| formula | space group | case | expt. | method | remark | result |
|---|---|---|---|---|---|---|
| O4TaY | #115 | - | O4TaY (M' monoclinic, P2/c): formation enthalpy = -2067 kJ/mol (powder, 298 K, oxide melt solution calorimetry with literature oxide enthalpies) | PW91 | - | ΔHf -3.15 eV atom⁻¹ |
| Cu2S2Se2W | #42 | - | - | HSEsol | - | theoretical Eg 1.90 eV |
| PdNi3 | Cmmm | -1.2% biaxial strain in the (100) plane | - | PBEsol | - | atomic volume 11.4 Å^3/atom |
| As4B2Ba3 | #19 | - | - | HSE06@PBE | - | theoretical lowest direct bandgap 2.014 eV |
| PTe2TiZr | - | two-dimensional crystal, +2.4% uniaxial strain in its plane, at right angles to a shortest lattice vector | - | PBE | - | work function Φ 5.03 eV |
| AsBr2NaSn2 | #187 | - | - | PBEsol | without LO-TO splitting | highest optical phonon frequency at Γ 175 cm-1 |
| GeIrPdSi | #31 | - | - | PBE | - | average DOS within approximately ±0.2 eV of the Fermi level 0.186 states/eV per atom |
| zinc-blende AlP | #216 | -1% biaxial strain in the (110) plane | unstrained AlP (F-43m): zone-centre TO phonon = 54.6 meV (300 K) | GFN1-xTB (tight binding) | without LO-TO splitting | highest optical phonon frequency at Γ 383 cm-1 |
| rock-salt ZrN | Fm-3m | - | volume = 11.99 Å³/atom (diffraction) | r²SCAN | - | atomic volume 12.1 Å^3/atom |
| Sn3C2Ge | Cm | - | - | PET-OMat-S (machine-learned potential) | - | compression modulus 79 GPa |
| NbHf3Se2Te6 | P3m1 | - | - | vdW-DF2 | doubtful: it includes the strain energy of another functional's geometry | ΔHf -0.59 eV atom⁻¹ |
| Al2O6PbZr | #123 | - | - | PBE | - | atomic volume 10.5 Å^3/atom |
| C4W3Zr | #166 | - | - | PBEsol | without LO-TO splitting | highest optical phonon frequency at Γ 680 cm-1 |
| Br2Mg | #166 | on the lattice of MgCl2 | unstrained Br2Mg (P-3m1): band gap = 8.2 eV | GW (G₀W₀@PBEsol) | - | theoretical lowest direct bandgap 6.813 eV |
| AlGaO3 | #8 | -3% biaxial strain in the (010) plane | AlGaO3 (alloy, R-3c): band gap = 6.45 eV (film, XPS energy-loss onset) | HSE06@PBE | - | theoretical lowest direct bandgap 5.128 eV |
| ReS6Se2W3 | #156 | - | - | vdW-DF | doubtful: it includes the strain energy of another functional's geometry | ΔHf -0.58 eV atom⁻¹ |
| CuSe | #63 | - | - | PBEsol | doubtful: it includes the strain energy of another functional's geometry | relative energy vs. the P63/mmc polymorph -10.69 meV/atom |
| Cr2O7Rb2 | #15 | -3% uniaxial strain along [010] | - | LDA | - | energy relative to the unstrained structure 2.512 meV/atom; axial stress under uniaxial loading (tensile positive) -1.468 GPa |
| B2Fe2MnPd | #35 | +3% biaxial strain in the (100) plane | - | PET-OMat-S (machine-learned potential) | - | atomic volume 10.2 Å^3/atom |
| B2 MoW | - | started as P4/mmm | - | PBEsol | - | compression modulus 303 GPa |
| willemite-II N4Si3 | - | -1% biaxial strain in the (111) plane | unstrained N4Si3 (phase not stated): density = 3.184 g/cm³ | PBE | - | a-axis lattice constant 6.454 angstrom; calculated density 3.466 g/cm3; avg. NN distance rNN 1.744 angstrom; shortest center-to-vertex distance in the Si coordination polyhedron 1.742 angstrom; distance from Si to its farthest first-shell neighbor 1.752 angstrom; ε⊥ (normal to the (111) plane) 0.437 % |
| BiSc3SeTe5 | - | two-dimensional crystal | - | PET-OMAD-S (machine-learned potential) | - | ΔHf -0.88 eV atom⁻¹ |
| Cs2Ge3O9Ti | #176 | -1.5% biaxial strain in the (0001) plane | unstrained Cs2Ge3O9Ti (P63/m): volume = 15.46 Å³/atom (diffraction) | PET-MAD-S 1.6 (machine-learned potential) | - | atomic volume 15.4 Å^3/atom |
| HfZr4CN4 | Imm2 | - | - | SCAN | - | average DOS within approximately ±0.2 eV of the Fermi level 0.300 states/eV per atom |